First-principles data

compound  symmetry  system  theory  remark  result  observed
cubic Ni$_{3}$Ti  Fm-3m, #225  -  PBEsol  -  average volume per atom 11.5 Å3/atom  Ni3Ti (P63/mmc): volume 11.67 Å³/atom (diffraction)
tetragonal Ni$_{3}$Rh$_{3}$IrMo  P-4m2, #115  -  PBEsol  -  heat of formation -0.02 eV/atom  -
tetragonal WOCl$_{4}$  I4, #79  -  DD-RSH-CAM  -  calculated minimum direct band gap 3.701 eV  -
cubic K$_{3}$TeF  Pm-3m, #221  -  r²SCAN  -  C44 14.22 GPa; Poisson's ratio from the Hill-averaged bulk and shear moduli 0.225; polycrystalline P-wave velocity 3.845 km s⁻¹; transverse wave speed c$_{T}$ in a polycrystalline solid 2.289 km s⁻¹; Θ$_{D}$ (elastic) 245.5 K  -
Y4CoIrPd  P2/m  -  HSE06  -  calculated energy band gap 0.00 eV  -
tetragonal LaNd2SnO  P4/mmm  -  PBEsol  -  average volume per atom 23.6 Å3/atom  -
Sc6Zn6SnGe2  C2/m  -  r²SCAN  -  mean bond length between the Ge site and its 2 nearest neighbours 2.677 angstrom  -
rhombohedral ordered Mg$_{0.4}$Cd$_{0.6}$Se$_{0.6}$Te$_{0.4}$  R3m, #160  -4.5% biaxial strain in the (10-10) plane  r²SCAN  -  average volume per atom 29.0 Å3/atom  -
tetragonal ZnLiRbTe$_{2}$  I-4m2, #119  -  LDA  without LO-TO splitting  highest optical phonon frequency at Γ 368 1/cm  -
pyrochlore Sn$_{2}$Bi$_{2}$O$_{7}$  Fd-3m, #227  +1% uniaxial strain along [110]  HSE06  -  calculated minimum direct band gap 4.185 eV; median energy of optical excitations 7.382 eV  -
MnGaGe  P4/nmm  +3.6% biaxial strain in the (001) plane  WC  -  magnetization M 0.52 μB/atom  unstrained MnGaGe (P4/nmm): saturation moment per atom 0.5533 μB (4.2 K, saturation magnetization)
trigonal Ir$_{2}$Ru$_{5}$Si$_{2}$Ge$_{2}$  P3m1, #156  -  mBEEF  -  magnetization M 0.15 μB/atom  -
cubic Y$_{6}$Mg$_{2}$N  Fm-3m, #225  -2.4% biaxial strain in the (001) plane  r2SCAN+SOC  -  average volume per atom 26.1 Å3/atom  -
hexagonal WCrB$_{4}$  P6/mmm, #191  -  r²SCAN  doubtful  average volume per atom 8.3 Å3/atom  -
orthorhombic Pb$_{4}$ZnSeTe$_{4}$  Imm2, #44  -  HSE06  -  calculated minimum direct band gap 1.090 eV  -
MgCu2O3  Pmmn  -0.5% uniaxial strain along [100]  r²SCAN  doubtful: the average over energy may be far from the value at the Fermi level itself, and can even change the other way  DOS within ~0.4 eV of E$_{F}$ 0.349 states/eV per atom  -